| compound | space group | case | experiment | functional | volume [Å³/atom] |
|---|---|---|---|---|---|
| Fe5Co3Ni2 | P2/m | - | - | DFT (r2SCAN) | 11.4 |
| CoIr2S5 | P-1 | - | - | r²SCAN+rVV10 | 15.0 |
| Hf3Mn2GaN | Imma | - | - | DFT (r2SCAN) | 15.3 |
| CoSiTe4 | C2/m | - | - | r²SCAN+rVV10 | 30.0 |
| aluminium sulphide (Al2S3) | Cc | - | - | DFT (r2SCAN) | 21.9 |
| magnesium selenide (MgSe) | P63/mmc | spin-unpolarized | - | r²SCAN+rVV10 | 24.3 |
| TiV2O6 | C2/m | - | - | r²SCAN+U | 11.7 |
| PmScSiO5 | C2/c | - | - | DFT (r2SCAN) | 13.3 |
| NiSn2O5 | P21/m | - | - | r²SCAN+U+rVV10 | 11.9 |
| FeAlBO4 | Pnma | - | - | r²SCAN+U | 9.0 |
| Cu9Ge | P1 | - | - | DFT (r2SCAN) | 11.8 |
| MnAlSi | I4mm | - | - | DFT (r2SCAN) | 12.0 |
| CoNi3Sn4 | P-3m1 | - | - | DFT (r2SCAN) | 16.9 |
| Y3MgSn2 | P4/mmm | - | - | DFT (r2SCAN) | 27.4 |
| chromium antimonate (CrSbO4) | Pna21 | - | - | r²SCAN+U | 10.6 |
| LaNi2NO5 | P-1 | - | - | r²SCAN+U | 12.6 |
| HfRu2Se6 | Pbca | - | - | r²SCAN+rVV10 | 19.5 |
| Cr3Ru13Si16 | R3 | - | - | DFT (r2SCAN) | 12.9 |
| Pt4Ge | P-421c | - | - | DFT (r2SCAN) | 15.7 |
| Cu2VO3 | C2/m | - | - | r²SCAN+U | 11.1 |
| Rb2ThIrO6 | Fm-3m | - | - | hybrid DFT (HSE06) | 15.1 |
| MgTi5O10 | P21 | - | - | r²SCAN+U | 11.6 |
| LaMn2Ge2H | I4mm | - | - | DFT (r2SCAN) | 16.8 |
| zircon-type neodymium chromate(V) | - | - | volume = 14.22 Å³/atom (diffraction) | r²SCAN+U | 14.3 |